Computed values

With r2SCAN, we obtain for ScPt2Zn [I4/mmm] (-0.75% uniaxial strain along [100]) a c-axis lattice parameter of 7.442 angstrom, a ρ of 13.32 g/cm^3, a mean nearest-neighbour distance of 2.756 angstrom, a smallest first-neighbour distance of zinc of 2.754 angstrom, a maximum first-shell bond length around zinc of 2.896 angstrom and an average transverse strain of 0.288 %.
Calculations on trigonal In2Te [#164] with r2SCAN yield a c-axis lattice parameter of 5.542 angstrom, a ρ of 6.347 g/cm^3 and a mean nearest-neighbour distance of 3.130 angstrom. In experiments on In2Te (phase not stated), the density is 6.47 g/cm³.
Calculations on 2H-Au (ε_[11-20] = -1%, uniaxial) with r2SCAN (remark: doubtful: the k-mesh, or the interpolation on it, may be too coarse) yield a c-axis lattice parameter of 4.885 angstrom and an average transverse strain of 0.354 %. Experimentally, unstrained Au (P63/mmc) has a = 2.9, c = 4.88 Å (diffraction).
With r2SCAN, we obtain for tetragonal Fr2RbH3 [#139] (biaxially strained by -3% in the (100) plane) a c-axis lattice parameter of 18.43 angstrom, a ρ of 4.809 g/cm^3, a mean nearest-neighbour distance of 2.995 angstrom, a smallest first-neighbour distance of rubidium of 2.902 angstrom, a maximum first-shell bond length around rubidium of 3.166 angstrom and a (100) out-of-plane strain of 1.844 %.
Calculations on rhombohedral Y6WO12 [#148] (biaxially strained by +3% in the (11-20) plane) with r2SCAN yield a c-axis lattice parameter of 9.604 angstrom, a ρ of 5.688 g/cm^3, a mean nearest-neighbour distance of 2.106 angstrom, a smallest first-neighbour distance of oxygen of 1.924 angstrom, a maximum first-shell bond length around oxygen of 2.336 angstrom and a (11-20) out-of-plane strain of -2.465 %. Measurements on unstrained Y6WO12 (Fm-3m) find a density of 6 g/cm³. Measurements on unstrained Y6WO12 (R-3) find a = 9.751, c = 9.309 Å (diffraction).
With r2SCAN, we obtain for D019 Ni3Sn (biaxially strained by +1.6% in the (10-10) plane) a c-axis lattice parameter of 4.275 angstrom, a ρ of 9.584 g/cm^3, a mean nearest-neighbour distance of 2.528 angstrom, a smallest first-neighbour distance of tin of 2.607 angstrom, a maximum first-shell bond length around tin of 2.665 angstrom and a (10-10) out-of-plane strain of -1.287 %. Measurements on unstrained Ni3Sn (LT, Mg3Cd type, P63/mmc) find a = 5.293, c = 4.249 Å (powder, X-ray diffraction).
Calculations on tetragonal DyIrSi3 [#107] (ε_[100] = -1%, uniaxial) with PBEsol yield a c-axis lattice parameter of 9.830 angstrom, a ρ of 8.733 g/cm^3, a mean nearest-neighbour distance of 2.471 angstrom, a smallest first-neighbour distance of iridium of 2.319 angstrom, a maximum first-shell bond length around iridium of 2.351 angstrom and an average transverse strain of 0.268 %.
Calculations on tetragonal TiAu2 [#139] (biaxially strained by +2.4% in the (100) plane) with r2SCAN yield a c-axis lattice parameter of 8.794 angstrom, a ρ of 14.39 g/cm^3, a mean nearest-neighbour distance of 2.805 angstrom, a smallest first-neighbour distance of gold of 2.805 angstrom, a maximum first-shell bond length around gold of 2.962 angstrom and a (100) out-of-plane strain of -3.925 %. In the lab, unstrained TiAu2 (C11b, I4/mmm) shows a = 3.419, c = 8.514 Å.
Calculations on hexagonal MoO3 [#173] (biaxially strained by -1.2% in the (10-10) plane) with r2SCAN yield a c-axis lattice parameter of 4.574 angstrom, a ρ of 4.981 g/cm^3, a mean nearest-neighbour distance of 1.759 angstrom, a smallest first-neighbour distance of molybdenum of 1.757 angstrom, a maximum first-shell bond length around molybdenum of 1.762 angstrom and a (10-10) out-of-plane strain of 0.655 %. Experimentally, unstrained MoO3 (orthorhombic, Pnma) has a density of 4.69 g/cm³.
With r2SCAN, we obtain for tetragonal TaVMoRu [#99] (biaxially strained by +1.5% in the (100) plane) a c-axis lattice parameter of 6.320 angstrom, a ρ of 11.59 g/cm^3, a mean nearest-neighbour distance of 2.680 angstrom, a smallest first-neighbour distance of vanadium of 2.640 angstrom, a maximum first-shell bond length around vanadium of 2.715 angstrom and a (100) out-of-plane strain of -0.926 %.
Calculations on anti-ThCr2Si2-type Er2BiO2 with PBEsol (remark: doubtful) yield a c-axis lattice parameter of 13.88 angstrom. Experiment gives it c = 13.15 Å (powder).
Calculations on rhombohedral ZnBi2SnO6 [#146] with r2SCAN (remark: doubtful: two programs disagree under PBEsol) yield a c-axis lattice parameter of 14.27 angstrom.
With HSE06, we obtain for tetragonal NaMnSb [#129] (ε_[100] = -1%, uniaxial) a c-axis lattice parameter of 7.228 angstrom, a ρ of 4.088 g/cm^3, a mean nearest-neighbour distance of 2.929 angstrom, a smallest first-neighbour distance of manganese of 2.822 angstrom, a maximum first-shell bond length around manganese of 2.835 angstrom and an average transverse strain of 0.202 %. Experimentally, unstrained NaMnSb (Cu2Sb type, P4/nmm) has a density of 4.39 g/cm³ (measured density). Experimentally, unstrained NaMnSb (P4/nmm) has a = 4.478, c = 7.555 Å (neutron powder diffraction).
With HSE06, we obtain for tetragonal AgCuCdSiSe4 [#82] (ε_[110] = +3.6%, uniaxial) a c-axis lattice parameter of 11.16 angstrom, a ρ of 5.321 g/cm^3, a mean nearest-neighbour distance of 2.410 angstrom, a smallest first-neighbour distance of copper of 2.447 angstrom, a maximum first-shell bond length around copper of 2.447 angstrom and an average transverse strain of -1.235 %.
Calculations on monoclinic Cs2WO2S2 [#15] (biaxially strained by -0.75% in the (001) plane) with r2SCAN (remark: doubtful: two programs disagree under PBEsol) yield a c-axis lattice parameter of 10.19 angstrom.
With r2SCAN, we obtain for hexagonal LiO [P63/mmc] (-0.8% biaxial strain in the (10-10) plane) a c-axis lattice parameter of 7.520 angstrom, a ρ of 2.438 g/cm^3, a mean nearest-neighbour distance of 1.777 angstrom, a smallest first-neighbour distance of lithium of 1.943 angstrom, a maximum first-shell bond length around lithium of 2.128 angstrom and a (10-10) out-of-plane strain of 0.336 %. Measurements on unstrained LiO (hexagonal, P63/mmc) find a density of 2.31 g/cm³ (298 K). Measurements on unstrained LiO (P63/mmc) find a = 3.164, c = 7.724 Å (diffraction).
Calculations on orthorhombic N [#63] (ε_[010] = -1.5%, uniaxial) with HSE06+D3 yield a c-axis lattice parameter of 5.917 angstrom, a ρ of 1.103 g/cm^3, a mean nearest-neighbour distance of 1.102 angstrom, a smallest first-neighbour distance of nitrogen of 1.102 angstrom, a maximum first-shell bond length around nitrogen of 1.102 angstrom and an average transverse strain of 0.252 %. As measured, unstrained N2 (solid, Pa-3) has a density of 1.03 g/cm³ (corrected to 0 K).
Calculations on tetragonal ScAl2N3 [#119] (ε_[100] = -2.25%, uniaxial) with r2SCAN yield a c-axis lattice parameter of 13.89 angstrom, a ρ of 3.372 g/cm^3, a mean nearest-neighbour distance of 1.931 angstrom, a smallest first-neighbour distance of nitrogen of 1.900 angstrom, a maximum first-shell bond length around nitrogen of 2.073 angstrom and an average transverse strain of 0.567 %.
With r2SCAN, we obtain for rhombohedral ordered Ge0.8Sn0.2S0.2Se0.8 [#160] (ε_[1-100] = +1.5%, uniaxial) a c-axis lattice parameter of 53.55 angstrom, a ρ of 5.197 g/cm^3, a mean nearest-neighbour distance of 2.637 angstrom, a smallest first-neighbour distance of selenium of 2.626 angstrom, a maximum first-shell bond length around selenium of 3.176 angstrom and an average transverse strain of -0.718 %.
Calculations on rhombohedral Sb [#166] (biaxially strained by -3% in the (10-10) plane) with r2SCAN yield a c-axis lattice parameter of 11.27 angstrom, a ρ of 6.637 g/cm^3, a mean nearest-neighbour distance of 2.885 angstrom, a smallest first-neighbour distance of antimony of 2.885 angstrom, a maximum first-shell bond length around antimony of 3.398 angstrom and a (10-10) out-of-plane strain of 2.524 %. In experiments on unstrained Sb (A7, R-3m), a = 4.3, c = 11.24 Å (hexagonal axes). In experiments on unstrained Sb (R-3m), the density is 6.69 g/cm³ (300 K).
Calculations on tetragonal Co2HfSi2 [#139] (biaxially strained by +1.5% in the (100) plane) with r2SCAN yield a c-axis lattice parameter of 9.697 angstrom, a ρ of 8.799 g/cm^3, a mean nearest-neighbour distance of 2.353 angstrom, a smallest first-neighbour distance of cobalt of 2.223 angstrom, a maximum first-shell bond length around cobalt of 2.241 angstrom and a (100) out-of-plane strain of -1.154 %.
Calculations on C40 VSi2 [#180] (biaxially strained by +2% in the (11-20) plane) with r2SCAN yield a c-axis lattice parameter of 6.448 angstrom, a ρ of 4.591 g/cm^3, a mean nearest-neighbour distance of 2.510 angstrom, a smallest first-neighbour distance of silicon of 2.501 angstrom, a maximum first-shell bond length around silicon of 2.710 angstrom and a (11-20) out-of-plane strain of -0.641 %. In the lab, unstrained VSi2 (C40, P6222) shows a = 4.57, c = 6.37 Å and a density of 4.71 g/cm³ (calculated from X-ray cell).
With r2SCAN, we obtain for rhombohedral SrAg2Ga [#166] (ε_[1-100] = -1.6%, uniaxial) a c-axis lattice parameter of 16.13 angstrom, a ρ of 6.387 g/cm^3, a mean nearest-neighbour distance of 2.800 angstrom, a smallest first-neighbour distance of gallium of 2.659 angstrom, a maximum first-shell bond length around gallium of 2.704 angstrom and an average transverse strain of 0.499 %.
Calculations on tetragonal Ca3Zn2Ga [#123] (biaxially strained by -1% in the (100) plane) with r2SCAN yield a c-axis lattice parameter of 10.99 angstrom, a ρ of 3.687 g/cm^3, a mean nearest-neighbour distance of 3.143 angstrom, a smallest first-neighbour distance of gallium of 3.153 angstrom, a maximum first-shell bond length around gallium of 3.153 angstrom and a (100) out-of-plane strain of 0.907 %.